Computed values

Cd₆S₅Se (C222) was studied in Stillinger-Weber (force field) (remark: without LO-TO splitting), where its highest optical phonon frequency at Γ equals 378 cm-1. Within HSE06+D3(BJ), ordered In₀.₇₅Ga₀.₂₅Se₀.₇₅S₀.₂₅ (Cm) is found to have a theoretical direct gap Eg,dir of 1.352 eV, a hole effective mass mh* harmonically averaged over directions of 0.272 mₑ, a Hill-averaged shear modulus GH of 19.55 GPa, a Young's modulus E in the Hill approximation of 49.25 GPa and a Poisson's ratio (Voigt–Reuss–Hill average) of 0.260. intermetallic AgY₂Sc (P4/mmm) was studied in hybrid DFT (HSE06) (remark: without LO-TO splitting), where its highest optical phonon frequency at Γ equals 174 cm-1. Within SOGGA, the lead tantalum oxide PbTa₂O₆ (P4/mmm) is found to have a volume of 13.8 Å³ per atom. Al4BAs5 (R3m) was studied in revTPSS, where its theoretical direct gap Eg,dir equals 0.491 eV. K4Ca2Cd2BiSb3 (Fmm2) was studied in DFT (r2SCAN) (remark: doubtful), where its hole effective mass mh* harmonically averaged over directions equals 0.350 mₑ. Within hybrid DFT (HSE06), intermetallic PtPd₂ (Cmcm) is found to have a theoretical band gap of 0.00 eV. Measurements on LiGaSe2 (Pna21) find a volume of 22.98 Å³/atom (diffraction). Within WC, chalcopyrite LiGaSe₂ is found to have a volume of 23.4 Å³ per atom. the copper lead antimonide CuPbSb (P2₁3) was studied in DFT-PBEsol, where its formation energy from the elements equals 0.12 eV atom⁻¹. Within MACE-MPA-0 (machine-learned potential), Au3AgNi2 (P4/mmm) is found to have a lowest Γ-point phonon frequency excluding acoustic modes (imaginary reported as negative) of 51.96 cm-1. K₂CdBr₂Cl₂ (C2/m) was studied in hybrid DFT (HSE06), where its unit-cell parameter a equals 14.69 Å, its unit-cell parameter b equals 4.185 Å, its unit cell dimension c equals 8.301 Å, its ρ equals 3.183 g cm⁻³, its mean distance to the closest neighbouring atom equals 2.841 Å and its angle between the a and c axes of the conventional cell equals 120.5 °. Li₂PbSnS₂Se₂ (C2) was studied in DFT-PBEsol, where its Hill-averaged shear modulus GH equals 16.16 GPa, its Young's modulus E in the Hill approximation equals 41.44 GPa, its Poisson's ratio (Voigt–Reuss–Hill average) equals 0.282, its polycrystalline longitudinal elastic wave velocity vl equals 3.255 km s⁻¹, its transverse sound velocity vt of the polycrystalline aggregate equals 1.794 km s⁻¹ and its Debye temperature from elastic constants equals 208.6 K. Within DFT (LDA), Ta4Pt (Fmmm) is found to have an electronic density of states near the Fermi level (within about 0.4 eV) of 1.007 states/eV per atom. Within HISS, ordered W₀.₅Mo₀.₅Rh (Pmmm) is found to have a theoretical band gap of 0.00 eV. In2Ga2AlP5 (I-4m2) was studied in DFT (r2SCAN), where its elastic constant C13 equals 59.36 GPa, its elastic constant C33 equals 120.9 GPa, its elastic constant C44 equals 58.22 GPa, its Poisson's ratio (Voigt–Reuss–Hill average) equals 0.261, its hardness (Vickers, empirical estimate) equals 6.853 GPa and its polycrystalline longitudinal elastic wave velocity vl equals 5.855 km s⁻¹. Pb₃CdTe₃S (Pmmm) was studied in DFT (r2SCAN), where its highest Γ-point phonon frequency of the simulation cell equals 180.5 cm-1. Within PET-MAD-S 1.6 (machine-learned potential), the sodium hafnium nitride NaHf₂N₃ (P3̄m1) (+1% biaxial strain in the (0001) plane) is found to have a volume of 12.7 Å³ per atom. the thallium zirconium bromide Tl₂ZrBr₆ (C2/m) was studied in GLLB-SC (remark: doubtful), where its electron band mass equals 1.77 mₑ. Si₃Ge₁₁ (R3m) was studied in hybrid DFT (HSE06), where its theoretical direct gap Eg,dir equals 1.061 eV. Within DFT-PBEsol, CsRbTeF6 (P3) is found to have a Hill-averaged shear modulus GH of 8.71 GPa, a Young's modulus E in the Hill approximation of 23.02 GPa, an elastic constant C11 of 34.18 GPa, an elastic constant C12 of 19.30 GPa and an elastic constant C13 of 15.20 GPa. intermetallic Zr₄Ti₂AgIn (Pm) was studied in SevenNet-l3i5 (machine-learned potential), where its transverse sound velocity vt of the polycrystalline aggregate equals 1.552 km s⁻¹ and its Debye temperature from elastic constants equals 190.8 K. In₅N₃P₂ (R3m) was studied in hybrid DFT (HSE06), where its electronic density of states near the Fermi level (within about 0.2 eV) equals 0.056 states/eV per atom. Within hybrid DFT (HSE06), the platinum zinc silicide PtZn₂Si (P6₃/mmc) is found to have a theoretical band gap of 0.00 eV. PdTeO₃ (P2₁/m) was studied in DFT (LDA) (remark: doubtful), where its average ε∞ equals 6.966 and its direction-averaged n(0) equals 2.639. Within DFT-PBEsol, ordered BaZr₀.₅Ti₀.₅O₃ (Fm3̄m) (-0.75% uniaxial strain along [111]) is found to have a volume of 13.4 Å³ per atom. rutile TaO₂ was studied in hybrid DFT (HSE06), where its electronic density of states near the Fermi level (within about 0.2 eV) equals 0.274 states/eV per atom. Within r2SCAN+D3(BJ)-ATM, Bi4O7 (P-1) (remark: without LO-TO splitting) is found to have a highest optical phonon frequency at Γ of 656 cm-1. Within DFT (r2SCAN), intermetallic MgPt₆Ga (P4/mmm) is found to have a ρ of 17.46 g cm⁻³, a mean distance to the closest neighbouring atom of 2.759 Å, a unit-cell parameter a of 3.920 Å, a unit cell dimension c of 7.829 Å and an average nearest-neighbor distance at the 12-coordinate Ga site of 2.760 Å. Measurements on InGaO3 (β-Ga2O3 type, C2/m) find a band gap of 3.3 eV (approximate). the indium gallium oxide InGaO₃ (Pcca) was studied in hybrid DFT (HSE06), where its theoretical band gap equals 2.99 eV. Within rVV10, the titanium gallium silicide TiGaSi (Cmcm) (+1.6% uniaxial strain along [010], other dimensions held) is found to have an electronic density of states near the Fermi level (within about 0.2 eV) of 0.537 states/eV per atom. Experiment gives SiC (4H, P63mc) at ambient pressure a C44 of 163 GPa (300 K), a Poisson's ratio of 0.14, a longitudinal speed of sound of 13.5 km/s and a Debye temperature of 1300 K (300 K). Experiment gives SiC (phase not stated) at ambient pressure a transverse speed of sound of 7.43 km/s (ultrasonic). Within PET-OMAD-S (machine-learned potential), 4H-SiC (P63mc) (at 5 GPa) is found to have an elastic constant C44 of 149.6 GPa, a Poisson's ratio (Voigt–Reuss–Hill average) of 0.193, a polycrystalline longitudinal elastic wave velocity vl of 11.99 km s⁻¹, a transverse sound velocity vt of the polycrystalline aggregate of 7.396 km s⁻¹ and a Debye temperature from elastic constants of 1123 K. Measurements on NiFe (P4/mmm) find a volume of 11.49 Å³/atom (diffraction). L10 NiFe was studied in DFT (LDA), where its volume equals 10.3 Å³ per atom.